We ran DFT (PBEsol) on the (11-20) face of ZnGaPS (R3m) (slab thickness = 5.7 Å) and found that its electron affinity χ is 4.57 eV.

We ran DFT-LDA on the (0001) face of lanthanum oxide (P-3m1) (slab thickness = 5.9 Å) and found that its electron affinity χ is 1.94 eV. In the lab, La2O3 (P-3m1) shows an electron affinity of 1.9 eV.

When CrCoCu (Imm2) is calculated with DFT (PBEsol), the V/N is 10.8 Å^3/atom.

When lanthanum tantalate (C2/m) is calculated with DFT (PBEsol), the V/N is 16.5 Å^3/atom. As measured, LaTaO4 (Cmc21) has a volume of 13.61 Å³/atom (diffraction).

When a freestanding sheet of CuC2N2S2 (P-1) (1 ML) is calculated with DFT (PBEsol) (remark: not the ground state; doubtful: the run may have ended in a false, metastable or unconverged electronic or spin state), the electronic DOS in a window of about ±0.2 eV centered on the Fermi energy is 0.430 states/eV per atom, the spin polarisation near the Fermi level is 3.77 % and the max. atomic spin moment ms is 0.150 μB.

When the (001) face of magnesium oxide (Fm-3m) (slab thickness = 12.7 Å) is calculated with r2SCAN meta-GGA, the electron affinity χ is 1.25 eV. In the lab, MgO (Fm-3m) shows an electron affinity of 1 eV.

When Zr8C7N (Fm-3m) is calculated with PET-OMAD-S (machine-learned potential), the bulk modulus is 221 GPa.

When the (11-20) face of In2Ga2AlP5 (R3m) (slab thickness = 4.0 Å) is calculated with r2SCAN meta-GGA, the electron affinity χ is 3.63 eV.